Computed values

Crystal; Space group; Functional; Remark; Result; experiment
Mg4CdS5; I-4m2; HSE06; -; "lattice thermal conductivity along a at 300 K by the Boltzmann equation in HSE06 15.72 W/(m K); lattice thermal conductivity along b at 300 K by the Boltzmann equation in HSE06 15.72 W/(m K); lattice thermal conductivity along c at 300 K by the Boltzmann equation in HSE06 6.30 W/(m K); free path beyond which half of the heat is carried at 300 K by the Boltzmann equation in HSE06 39.8 nm; mean lattice thermal conductivity with one isotope of each element at 300 K by the Boltzmann equation in HSE06 13.09 W/(m K); share of the heat-carrying phonons' scattering that is by four-phonon collisions in HSE06 at 300 K 11.8 %"; -
Sc₇Au₂Te₂; Imm2, orthorhombic; HSE06; "without scattering by electrons; metallic, and in good metals electrons carry most of the heat; the lattice part leaves out scattering by electrons, so may be too high"; "lattice thermal conductivity along a at 300 K by the Boltzmann equation in HSE06 1.93 W/(m K); lattice thermal conductivity along b at 300 K by the Boltzmann equation in HSE06 2.02 W/(m K); lattice thermal conductivity along c at 300 K by the Boltzmann equation in HSE06 1.68 W/(m K); mean lattice thermal conductivity with one isotope of each element at 300 K by the Boltzmann equation in HSE06 1.88 W/(m K); lattice thermal conductivity in its best direction at 300 K by the Boltzmann equation in HSE06 2.02 W/(m K)"; -
β-YDS; -; HSE06; -; "lattice thermal conductivity along a at 300 K by the Boltzmann equation in HSE06 11.57 W/(m K); lattice thermal conductivity along b at 300 K by the Boltzmann equation in HSE06 7.36 W/(m K); lattice thermal conductivity along c at 300 K by the Boltzmann equation in HSE06 9.15 W/(m K); free path beyond which half of the heat is carried at 300 K by the Boltzmann equation in HSE06 52.4 nm; mean lattice thermal conductivity with one isotope of each element at 300 K by the Boltzmann equation in HSE06 9.37 W/(m K); share of the heat-carrying phonons' scattering that is by four-phonon collisions at 300 K by the Boltzmann equation in HSE06 13.0 %"; thermal conductivity = 5.4 W/(m K) (295 K), thermal conductivity = 6.3 W/(m K) (polycrystal, 295 K, steady-state thermoreflectance)
double perovskite Sr₂NiUO₆; -; HSE06; without scattering by spins; "lattice thermal conductivity along a at 300 K by the Boltzmann equation in HSE06 3.15 W/(m K); lattice thermal conductivity along b at 300 K by the Boltzmann equation in HSE06 2.89 W/(m K); lattice thermal conductivity along c at 300 K by the Boltzmann equation in HSE06 3.03 W/(m K); mean lattice thermal conductivity with one isotope of each element at 300 K by the Boltzmann equation in HSE06 3.05 W/(m K); lattice thermal conductivity in its best direction at 300 K by the Boltzmann equation in HSE06 3.23 W/(m K)"; -
Sr₄HfO₆; R3̄c, rhombohedral; HSE06; -; "lattice thermal conductivity along a at 300 K by the Boltzmann equation in HSE06 2.23 W/(m K); lattice thermal conductivity along b at 300 K by the Boltzmann equation in HSE06 2.23 W/(m K); lattice thermal conductivity along c at 300 K by the Boltzmann equation in HSE06 3.38 W/(m K); free path beyond which half of the heat is carried at 300 K by the Boltzmann equation in HSE06 15.7 nm; mean lattice thermal conductivity with one isotope of each element at 300 K by the Boltzmann equation in HSE06 2.61 W/(m K); share of the heat-carrying phonons' scattering that is by four-phonon collisions at 300 K by the Boltzmann equation in HSE06 9.8 %"; -
ScInTe₂; R3̄m, rhombohedral; HSE06; without scattering by electrons; "lattice thermal conductivity along a at 300 K by the Boltzmann equation in HSE06 1.17 W/(m K); lattice thermal conductivity along b at 300 K by the Boltzmann equation in HSE06 1.17 W/(m K); lattice thermal conductivity along c at 300 K by the Boltzmann equation in HSE06 0.74 W/(m K); mean lattice thermal conductivity with one isotope of each element at 300 K by the Boltzmann equation in HSE06 1.03 W/(m K); lattice thermal conductivity in its best direction at 300 K by the Boltzmann equation in HSE06 1.17 W/(m K)"; -
AgHg₂GaTe₄; I4̄2m, tetragonal; HSE06; -; "lattice thermal conductivity along a at 300 K by the Boltzmann equation in HSE06 1.24 W/(m K); lattice thermal conductivity along b at 300 K by the Boltzmann equation in HSE06 1.24 W/(m K); lattice thermal conductivity along c at 300 K by the Boltzmann equation in HSE06 1.05 W/(m K); free path beyond which half of the heat is carried at 300 K by the Boltzmann equation in HSE06 104.0 nm; mean lattice thermal conductivity with one isotope of each element at 300 K by the Boltzmann equation in HSE06 1.18 W/(m K); share of the heat-carrying phonons' scattering that is by four-phonon collisions at 300 K by the Boltzmann equation in HSE06 29.2 %"; -
Sc2TiO5; Cmcm; HSE06; -; "lattice thermal conductivity along a at 300 K by the Boltzmann equation in HSE06 9.54 W/(m K); lattice thermal conductivity along b at 300 K by the Boltzmann equation in HSE06 8.49 W/(m K); lattice thermal conductivity along c at 300 K by the Boltzmann equation in HSE06 9.61 W/(m K); free path beyond which half of the heat is carried at 300 K by the Boltzmann equation in HSE06 37.2 nm; mean lattice thermal conductivity with one isotope of each element at 300 K by the Boltzmann equation in HSE06 9.23 W/(m K); share of the heat-carrying phonons' scattering that is by four-phonon collisions at 300 K by the Boltzmann equation in HSE06 7.0 %"; -
inverse spinel FeGa₂O₄; Imma, orthorhombic; HSE06; without scattering by spins; "lattice thermal conductivity along a at 300 K by the Boltzmann equation in HSE06 20.64 W/(m K); lattice thermal conductivity along b at 300 K by the Boltzmann equation in HSE06 22.07 W/(m K); lattice thermal conductivity along c at 300 K by the Boltzmann equation in HSE06 20.73 W/(m K); mean lattice thermal conductivity with one isotope of each element at 300 K by the Boltzmann equation in HSE06 21.30 W/(m K); lattice thermal conductivity in its best direction at 300 K by the Boltzmann equation in HSE06 22.07 W/(m K)"; -
Sc2GaTe; Cmcm; HSE06; "without scattering by electrons; metallic, and in good metals electrons carry most of the heat; the lattice part leaves out scattering by electrons, so may be too high"; "lattice thermal conductivity along a at 300 K by the Boltzmann equation in HSE06 9.14 W/(m K); lattice thermal conductivity along b at 300 K by the Boltzmann equation in HSE06 2.97 W/(m K); lattice thermal conductivity along c at 300 K by the Boltzmann equation in HSE06 9.81 W/(m K); mean lattice thermal conductivity with one isotope of each element at 300 K by the Boltzmann equation in HSE06 7.47 W/(m K); lattice thermal conductivity in its best direction at 300 K by the Boltzmann equation in HSE06 9.81 W/(m K)"; -
ZnAlAsSe; R3m, rhombohedral; HSE06; -; "lattice thermal conductivity along a at 300 K by the Boltzmann equation in HSE06 18.97 W/(m K); lattice thermal conductivity along b at 300 K by the Boltzmann equation in HSE06 18.97 W/(m K); lattice thermal conductivity along c at 300 K by the Boltzmann equation in HSE06 16.09 W/(m K); free path beyond which half of the heat is carried at 300 K by the Boltzmann equation in HSE06 93.1 nm; mean lattice thermal conductivity with one isotope of each element at 300 K by the Boltzmann equation in HSE06 18.84 W/(m K); share of the heat-carrying phonons' scattering that is by four-phonon collisions at 300 K by the Boltzmann equation in HSE06 12.0 %"; -
iron diboride (FeB₂); Pnma, orthorhombic; HSE06; -; "lattice thermal conductivity along a at 300 K by the Boltzmann equation in HSE06 55.05 W/(m K); lattice thermal conductivity along b at 300 K by the Boltzmann equation in HSE06 57.29 W/(m K); lattice thermal conductivity along c at 300 K by the Boltzmann equation in HSE06 52.63 W/(m K); free path beyond which half of the heat is carried at 300 K by the Boltzmann equation in HSE06 78.6 nm; mean lattice thermal conductivity with one isotope of each element at 300 K by the Boltzmann equation in HSE06 57.90 W/(m K); share of the heat-carrying phonons' scattering that is by four-phonon collisions at 300 K by the Boltzmann equation in HSE06 1.8 %"; -
HgTa2O6; Pbcn; HSE06; -; "lattice thermal conductivity along a at 300 K by the Boltzmann equation in HSE06 2.93 W/(m K); lattice thermal conductivity along b at 300 K by the Boltzmann equation in HSE06 1.98 W/(m K); lattice thermal conductivity along c at 300 K by the Boltzmann equation in HSE06 2.92 W/(m K); free path beyond which half of the heat is carried at 300 K by the Boltzmann equation in HSE06 11.4 nm; mean lattice thermal conductivity with one isotope of each element at 300 K by the Boltzmann equation in HSE06 2.63 W/(m K); share of the heat-carrying phonons' scattering that is by four-phonon collisions at 300 K by the Boltzmann equation in HSE06 10.6 %"; -
CsNiAsO₄; R3̄, rhombohedral; HSE06; without scattering by spins; "lattice thermal conductivity along a at 300 K by the Boltzmann equation in HSE06 4.29 W/(m K); lattice thermal conductivity along b at 300 K by the Boltzmann equation in HSE06 4.29 W/(m K); lattice thermal conductivity along c at 300 K by the Boltzmann equation in HSE06 1.14 W/(m K); mean lattice thermal conductivity with one isotope of each element at 300 K by the Boltzmann equation in HSE06 3.25 W/(m K); lattice thermal conductivity in its best direction at 300 K by the Boltzmann equation in HSE06 4.29 W/(m K)"; -
HgCrTeO₆; C2/c, monoclinic; HSE06; without scattering by spins; "lattice thermal conductivity along a at 300 K by the Boltzmann equation in HSE06 7.07 W/(m K); lattice thermal conductivity along b at 300 K by the Boltzmann equation in HSE06 5.97 W/(m K); lattice thermal conductivity along c at 300 K by the Boltzmann equation in HSE06 2.80 W/(m K); mean lattice thermal conductivity with one isotope of each element at 300 K by the Boltzmann equation in HSE06 5.41 W/(m K); lattice thermal conductivity in its best direction at 300 K by the Boltzmann equation in HSE06 7.44 W/(m K)"; -
ZnInAsSe; R3m, rhombohedral; HSE06; -; "lattice thermal conductivity along a at 300 K by the Boltzmann equation in HSE06 9.38 W/(m K); lattice thermal conductivity along b at 300 K by the Boltzmann equation in HSE06 9.38 W/(m K); lattice thermal conductivity along c at 300 K by the Boltzmann equation in HSE06 9.79 W/(m K); free path beyond which half of the heat is carried at 300 K by the Boltzmann equation in HSE06 109.3 nm; mean lattice thermal conductivity with one isotope of each element at 300 K by the Boltzmann equation in HSE06 9.64 W/(m K); share of the heat-carrying phonons' scattering that is by four-phonon collisions at 300 K by the Boltzmann equation in HSE06 13.0 %"; -
Mg₅ZnO₆; C2/m, monoclinic; HSE06; -; "lattice thermal conductivity along a at 300 K by the Boltzmann equation in HSE06 17.96 W/(m K); lattice thermal conductivity along b at 300 K by the Boltzmann equation in HSE06 17.05 W/(m K); lattice thermal conductivity along c at 300 K by the Boltzmann equation in HSE06 17.73 W/(m K); free path beyond which half of the heat is carried at 300 K by the Boltzmann equation in HSE06 72.4 nm; mean lattice thermal conductivity with one isotope of each element at 300 K by the Boltzmann equation in HSE06 18.01 W/(m K); share of the heat-carrying phonons' scattering that is by four-phonon collisions at 300 K by the Boltzmann equation in HSE06 8.0 %"; -
dineodymium trisulfide (Nd₂S₃); Pnma, orthorhombic; HSE06; -; "lattice thermal conductivity along a at 300 K by the Boltzmann equation in HSE06 2.34 W/(m K); lattice thermal conductivity along b at 300 K by the Boltzmann equation in HSE06 3.72 W/(m K); lattice thermal conductivity along c at 300 K by the Boltzmann equation in HSE06 1.78 W/(m K); free path beyond which half of the heat is carried at 300 K by the Boltzmann equation in HSE06 22.8 nm; mean lattice thermal conductivity with one isotope of each element at 300 K by the Boltzmann equation in HSE06 2.64 W/(m K); share of the heat-carrying phonons' scattering that is by four-phonon collisions at 300 K by the Boltzmann equation in HSE06 4.5 %"; thermal conductivity = 2.26 W/(m K) (α, 300 K), thermal conductivity = 2.26 W/(m K) (α, 300 K, approximate)
Y₃ScO₆; R3̄, rhombohedral; HSE06; -; "lattice thermal conductivity along a at 300 K by the Boltzmann equation in HSE06 12.59 W/(m K); lattice thermal conductivity along b at 300 K by the Boltzmann equation in HSE06 12.59 W/(m K); lattice thermal conductivity along c at 300 K by the Boltzmann equation in HSE06 11.40 W/(m K); free path beyond which half of the heat is carried at 300 K by the Boltzmann equation in HSE06 93.3 nm; mean lattice thermal conductivity with one isotope of each element at 300 K by the Boltzmann equation in HSE06 12.20 W/(m K); share of the heat-carrying phonons' scattering that is by four-phonon collisions at 300 K by the Boltzmann equation in HSE06 2.0 %"; -
sodium orthostannate (Na₄SnO₄); P1̄, triclinic; HSE06; -; "lattice thermal conductivity along a at 300 K by the Boltzmann equation in HSE06 2.88 W/(m K); lattice thermal conductivity along b at 300 K by the Boltzmann equation in HSE06 2.86 W/(m K); lattice thermal conductivity along c at 300 K by the Boltzmann equation in HSE06 2.78 W/(m K); free path beyond which half of the heat is carried at 300 K by the Boltzmann equation in HSE06 19.5 nm; mean lattice thermal conductivity with one isotope of each element at 300 K by the Boltzmann equation in HSE06 2.88 W/(m K); share of the heat-carrying phonons' scattering that is by four-phonon collisions at 300 K by the Boltzmann equation in HSE06 9.0 %"; -
ZrMoN₂; Pnma, orthorhombic; HSE06; "without scattering by electrons; metallic, and in good metals electrons carry most of the heat; the lattice part leaves out scattering by electrons, so may be too high"; "lattice thermal conductivity along a at 300 K by the Boltzmann equation in HSE06 6.06 W/(m K); lattice thermal conductivity along b at 300 K by the Boltzmann equation in HSE06 11.72 W/(m K); lattice thermal conductivity along c at 300 K by the Boltzmann equation in HSE06 6.18 W/(m K); mean lattice thermal conductivity with one isotope of each element at 300 K by the Boltzmann equation in HSE06 8.45 W/(m K); lattice thermal conductivity in its best direction at 300 K by the Boltzmann equation in HSE06 11.72 W/(m K)"; -
lanthanum tungsten nitride (LaWN₃); R3c, rhombohedral; HSE06; -; "lattice thermal conductivity along a at 300 K by the Boltzmann equation in HSE06 7.72 W/(m K); lattice thermal conductivity along b at 300 K by the Boltzmann equation in HSE06 7.72 W/(m K); lattice thermal conductivity along c at 300 K by the Boltzmann equation in HSE06 6.61 W/(m K); free path beyond which half of the heat is carried at 300 K by the Boltzmann equation in HSE06 15.8 nm; mean lattice thermal conductivity with one isotope of each element at 300 K by the Boltzmann equation in HSE06 7.36 W/(m K); share of the heat-carrying phonons' scattering that is by four-phonon collisions at 300 K by the Boltzmann equation in HSE06 6.0 %"; -
Sc2GeTe4; C2/m; HSE06; -; "lattice thermal conductivity along a at 300 K by the Boltzmann equation in HSE06 0.78 W/(m K); lattice thermal conductivity along b at 300 K by the Boltzmann equation in HSE06 1.04 W/(m K); lattice thermal conductivity along c at 300 K by the Boltzmann equation in HSE06 0.84 W/(m K); free path beyond which half of the heat is carried at 300 K by the Boltzmann equation in HSE06 7.9 nm; mean lattice thermal conductivity with one isotope of each element at 300 K by the Boltzmann equation in HSE06 0.89 W/(m K); share of the heat-carrying phonons' scattering that is by four-phonon collisions at 300 K by the Boltzmann equation in HSE06 16.3 %"; -
Ca2In2S5; P-3m1; HSE06+D3; -; "lattice thermal conductivity along a at 300 K by the Boltzmann equation in HSE06 11.10 W/(m K); lattice thermal conductivity along b at 300 K by the Boltzmann equation in HSE06 11.10 W/(m K); lattice thermal conductivity along c at 300 K by the Boltzmann equation in HSE06 2.18 W/(m K); share of the heat-carrying phonons' scattering that is by four-phonon collisions at 300 K by the Boltzmann equation in HSE06 12.1 %; lattice thermal conductivity in its best direction at 300 K by the Boltzmann equation in HSE06 11.10 W/(m K); free path beyond which half of the heat is carried at 300 K by the Boltzmann equation in HSE06 40.5 nm"; -
Sr2NdBiO6; P21/c; HSE06; -; "lattice thermal conductivity along a at 300 K by the Boltzmann equation in HSE06 2.32 W/(m K); lattice thermal conductivity along b at 300 K by the Boltzmann equation in HSE06 2.30 W/(m K); lattice thermal conductivity along c at 300 K by the Boltzmann equation in HSE06 2.27 W/(m K); free path beyond which half of the heat is carried at 300 K by the Boltzmann equation in HSE06 24.3 nm; mean lattice thermal conductivity with one isotope of each element at 300 K by the Boltzmann equation in HSE06 2.36 W/(m K); share of the heat-carrying phonons' scattering that is by four-phonon collisions at 300 K by the Boltzmann equation in HSE06 16.2 %"; -
magnesium carbodiimide (MgCN₂); R3̄m, rhombohedral; HSE06; -; "lattice thermal conductivity along a at 300 K by the Boltzmann equation in HSE06 19.77 W/(m K); lattice thermal conductivity along b at 300 K by the Boltzmann equation in HSE06 19.77 W/(m K); lattice thermal conductivity along c at 300 K by the Boltzmann equation in HSE06 26.23 W/(m K); free path beyond which half of the heat is carried at 300 K by the Boltzmann equation in HSE06 19.4 nm; mean lattice thermal conductivity with one isotope of each element at 300 K by the Boltzmann equation in HSE06 22.56 W/(m K); share of the heat-carrying phonons' scattering that is by four-phonon collisions at 300 K by the Boltzmann equation in HSE06 27.1 %"; -
Zr₃Ni₃Sb₄; I4̄3d, cubic; HSE06; -; "lattice thermal conductivity along a at 300 K by the Boltzmann equation in HSE06 4.46 W/(m K); lattice thermal conductivity along b at 300 K by the Boltzmann equation in HSE06 4.46 W/(m K); lattice thermal conductivity along c at 300 K by the Boltzmann equation in HSE06 4.46 W/(m K); free path beyond which half of the heat is carried at 300 K by the Boltzmann equation in HSE06 28.5 nm; mean lattice thermal conductivity with one isotope of each element at 300 K by the Boltzmann equation in HSE06 4.80 W/(m K); share of the heat-carrying phonons' scattering that is by four-phonon collisions at 300 K by the Boltzmann equation in HSE06 4.4 %"; thermal conductivity = 4.588 W/(m K) (300 K), thermal conductivity = 4.3 W/(m K) (polycrystal, 295 K, measured total thermal conductivity)
wurtzite zinc monoselenide; -; HSE06; -; "lattice thermal conductivity along a at 300 K by the Boltzmann equation in HSE06 16.21 W/(m K); lattice thermal conductivity along b at 300 K by the Boltzmann equation in HSE06 16.21 W/(m K); lattice thermal conductivity along c at 300 K by the Boltzmann equation in HSE06 17.11 W/(m K); free path beyond which half of the heat is carried at 300 K by the Boltzmann equation in HSE06 96.2 nm; mean lattice thermal conductivity with one isotope of each element at 300 K by the Boltzmann equation in HSE06 17.52 W/(m K); share of the heat-carrying phonons' scattering that is by four-phonon collisions at 300 K by the Boltzmann equation in HSE06 16.2 %"; "ZnSe (F-43m): thermal conductivity = 19 W/(m K) (300 K); ZnSe (cubic, F-43m): thermal conductivity = 18 W/(m K) (single crystal)"
LaAgO2; R-3m; HSE06; -; "lattice thermal conductivity along a at 300 K by the Boltzmann equation in HSE06 11.25 W/(m K); lattice thermal conductivity along b at 300 K by the Boltzmann equation in HSE06 11.25 W/(m K); lattice thermal conductivity along c at 300 K by the Boltzmann equation in HSE06 18.56 W/(m K); free path beyond which half of the heat is carried at 300 K by the Boltzmann equation in HSE06 119.0 nm; mean lattice thermal conductivity with one isotope of each element at 300 K by the Boltzmann equation in HSE06 13.84 W/(m K); share of the heat-carrying phonons' scattering that is by four-phonon collisions at 300 K by the Boltzmann equation in HSE06 12.3 %"; -
ZnTiN2; Pna21; HSE06; -; "lattice thermal conductivity along a at 300 K by the Boltzmann equation in HSE06 24.58 W/(m K); lattice thermal conductivity along b at 300 K by the Boltzmann equation in HSE06 25.27 W/(m K); lattice thermal conductivity along c at 300 K by the Boltzmann equation in HSE06 24.88 W/(m K); free path beyond which half of the heat is carried at 300 K by the Boltzmann equation in HSE06 186.3 nm; mean lattice thermal conductivity with one isotope of each element at 300 K by the Boltzmann equation in HSE06 25.64 W/(m K); share of the heat-carrying phonons' scattering that is by four-phonon collisions at 300 K by the Boltzmann equation in HSE06 3.8 %"; -
K₂GeSe₃; P1̄, triclinic; HSE06; -; "lattice thermal conductivity along a at 300 K by the Boltzmann equation in HSE06 0.43 W/(m K); lattice thermal conductivity along b at 300 K by the Boltzmann equation in HSE06 0.39 W/(m K); lattice thermal conductivity along c at 300 K by the Boltzmann equation in HSE06 0.42 W/(m K); free path beyond which half of the heat is carried at 300 K by the Boltzmann equation in HSE06 7.3 nm; mean lattice thermal conductivity with one isotope of each element at 300 K by the Boltzmann equation in HSE06 0.42 W/(m K); share of the heat-carrying phonons' scattering that is by four-phonon collisions at 300 K by the Boltzmann equation in HSE06 21.7 %"; -
pyroxene-type BiGaO₃; -; HSE06; -; "lattice thermal conductivity along a at 300 K by the Boltzmann equation in HSE06 4.32 W/(m K); lattice thermal conductivity along b at 300 K by the Boltzmann equation in HSE06 2.78 W/(m K); lattice thermal conductivity along c at 300 K by the Boltzmann equation in HSE06 1.66 W/(m K); free path beyond which half of the heat is carried at 300 K by the Boltzmann equation in HSE06 11.1 nm; mean lattice thermal conductivity with one isotope of each element at 300 K by the Boltzmann equation in HSE06 2.94 W/(m K); share of the heat-carrying phonons' scattering that is by four-phonon collisions at 300 K by the Boltzmann equation in HSE06 12.9 %"; -